Sr2AlO4 [I4/mmm, tetragonal] | HSE06 | formation energy -2.60 eV atom⁻¹
BaSr2CaTa2O9 [P-3m1, trigonal] | PBEsol | electron band mass 0.60 m_e
NaInHfF6 [P312, trigonal] | PBEsol | Debye characteristic temperature from elastic data 168.8 K
SrCaIr4Ge4 [Cmmm, orthorhombic], ε_biax = +0.5% in the (001) plane | BEEF-vdW | V/N 19.2 Å3/atom
AuAg3 [I4/mmm, tetragonal] | PBEsol | basal-plane resistivity due to electron-phonon scattering at 300 K 2.204 μΩ-cm | ρc (phonon-limited, 300 K) 2.089 μΩ-cm | electron-phonon coupling strength λ 0.136 | electronic mean free path at T = 300 K 43.57 nm
In3GaAl2N6 [P3m1, trigonal] | PBEsol (remark: without LO-TO splitting) | highest Γ-point phonon frequency 779 cm-1
SrLaIr [Cmcm, orthorhombic] | HSEsol (remark: without LO-TO splitting) | highest Γ-point phonon frequency 130 cm-1
V2Pt2S6TeSe [Cm, monoclinic] | r2SCAN+D3(BJ) | calculated Eg 0.00 eV
B2PSb [R3m, rhombohedral] | evGW0@r2SCAN | calculated minimum direct band gap 1.807 eV
ScZr4Al [Cmmm, orthorhombic] | PBEsol | lowest optical phonon frequency at Γ (imaginary shown as negative) 94.61 cm-1
Hf2N2O [I4/mmm] | LDA | V/N 16.8 Å3/atom
Ca2CuN2 [I4/mmm, tetragonal] | r2SCAN | electrical resistivity at 300 K 26.6 μΩ-cm
TaP2 [P-1] | PBEsol | V/N 15.6 Å3/atom
MgCd5HfO8 [Immm, orthorhombic] | r2SCAN+D3(BJ) (remark: doubtful) | ε∞ (isotropic average) 4.584 | isotropically averaged refractive index n(λ → ∞) 2.141
K2CaMgAs2 [P-4m2] | N12 (remark: doubtful) | ε(0) 12.8
Sc2HfAu2 [P-3m1, trigonal] | PET-MAD-S 1.6 (machine-learned potential) | second-order elastic constant C44 37.13 GPa | ν_VRH 0.374 | speed of sound (longitudinal, polycrystalline) 3.824 km s⁻¹ | transverse elastic wave velocity in the polycrystal 1.718 km s⁻¹ | Debye characteristic temperature from elastic data 206.2 K
ordered Ba0.2Ca0.8Te [C2/m, monoclinic] | PBEsol | ε(0) 13.0
NiCoS2 [P-4m2] | r2SCAN+rVV10 | magnetic moment 0.00 Bohr magnetons per atom
TaRu2Ag [I-4m2, tetragonal] | MACE-MPA-0 (machine-learned potential) | V/N 15.4 Å3/atom
YHCl2 [P63/mmc, hexagonal] | rVV10 | ρ_calc 3.391 g cm⁻³ | nearest-neighbor distance averaged over all atoms 2.486 Å | cell parameter a 3.761 Å | lattice parameter c 12.86 Å | average nearest-neighbor distance at the 3-coordinate Y site 2.171 Å
Ta3Ir5 [Amm2, orthorhombic], pressure: 6 GPa | PET-MAD-S 1.6 (machine-learned potential) (remark: without LO-TO splitting) | highest Γ-point phonon frequency 217 cm-1
Ca3ZnV2O8 [R-3m, rhombohedral] | SOGGA | magnetic moment 0.14 Bohr magnetons per atom
HfNi3 [Pm-3m, cubic], at the lattice parameters of HfIr3 | optB88-vdW | lowest optical phonon frequency at Γ (imaginary shown as negative) 88.16 cm-1
SO3 [P21/c, monoclinic] | r2SCAN+D3(BJ)+SOC | V/N 13.0 Å3/atom [experimental value: volume 13.78 Å³/atom (diffraction)]
YMnFeAl2C [Pmmm, orthorhombic] | PET-OMat-S (machine-learned potential) | V/N 14.0 Å3/atom
NiAgCu2 [P2/m] | PBEsol | compression modulus 166 GPa
SrMoF6 [P312] | r2SCAN (remark: doubtful) | lowest optical phonon frequency at Γ (imaginary shown as negative) -51.36 cm-1
NaCaBN2 [I-4m2, tetragonal] | PET-MAD-S 1.6 (machine-learned potential) | compression modulus 58 GPa
V6B3C [Amm2, orthorhombic] | r2SCAN+SOC | formation energy -0.75 eV atom⁻¹
Ti2PtPdIn2 [P-6m2, hexagonal] | vdW-DF | formation energy -0.41 eV atom⁻¹
In6NP4As [P3m1, trigonal], pressure: 2 GPa | r2SCAN | relative volume change -2.638 %
Sr2Sn4Sb3As [Cm] | N12-SX | calculated minimum direct band gap 0.353 eV